First-principles data

[MACE-MPA-0 (machine-learned potential)] CsSbP2O8 (space group P-3), +0.8% uniaxial strain along [0001]: atomic volume = 16.4 Å^3/atom; vs measured: unstrained CsSbP2O8 (P-3): volume 15.50 Å³/atom (293 K, diffraction)
[GGA-PBE] Pb₂RuTaO₆ (space group Pmm2, #25): electronic density of states near the Fermi level (within about 0.2 eV) = 0.271 states/eV per atom, spin polarization around the Fermi energy = -55.34 %, maximum site-projected spin moment = 0.568 μB